First-principles data

## IrF3 (iridium(III) fluoride) in No. 167, (11-20) face, 12.4 Å film
HISS+SOC results
calculated Eg^dir: 3.297 eV

## LaPTe in Pnma, (010) surface, 8.0 Å film
DFT-HSE06 results
calculated Eg^dir: 0.522 eV

## Hf2Zr2S7Se in Cm
HSE12 results
calculated Eg^dir: 1.857 eV

## In5Ga3Te4Se4 in Cm
rVV10 results
remark: doubtful: the gap is so narrow that the bands may be crossed or inverted
calculated Eg^dir: 0.207 eV

## BaH2TeO2F4(100) in No. 31, 8.2 Å film
DFT-PBEsol results
calculated Eg^dir: 4.776 eV
observed: bulk BaH2TeO2F4 (Pmn21): optical gap = 5.9 eV

## SrGeF, (11-20) thin film, about 8 Å thick (on the ordered crystal's own axes)
DFT-HSE06 results
calculated Eg^dir: 0.781 eV

## SiGe2N4(010) in No. 11, 7.6 Å film
optB86b-vdW results
calculated Eg^dir: 0.991 eV

## ordered In0.2Al0.8Sb(100) in No. 119, 6.6 Å film
rev-vdW-DF2 results
remark: doubtful: the gap is so narrow that the bands may be crossed or inverted
calculated Eg^dir: 0.504 eV

## Ba2Cu2O3, (100) film, about 13 Å thick (on the ordered crystal's own axes), with Sr for the outermost Ba
HISS results
calculated Eg^dir: 3.803 eV

## α-cristobalite GeO2 in P41212, (101) surface, 12.3 Å film
DFT-PBEsol results
calculated Eg^dir: 3.162 eV
observed: bulk GeO2 (rutile, P42/mnm): optical gap = 5.35 eV (direct-allowed transition)

## Pb4Se3Te in P21/m
SCAN results
calculated Eg^dir: 0.668 eV

## SbAlTe3(010) in No. 11, 4.0 Å film
DFT-r2SCAN results
calculated Eg^dir: 1.927 eV

## Cd3Zn2Se2Te3 in No. 160
DFT-HSE06 results
calculated Eg^dir: 1.197 eV

## Cs3Au2Br(101) in No. 123, 8.0 Å film
DFT-HSE06 results
calculated Eg^dir: 1.806 eV

## Rb2PdI6 (rubidium hexaiodopalladate(IV)) in No. 87
DFT-HSE06 results
calculated Eg^dir: 0.979 eV

## K4AgCl5(100) in No. 79, 14.3 Å film
N12-SX results
calculated Eg^dir: 4.539 eV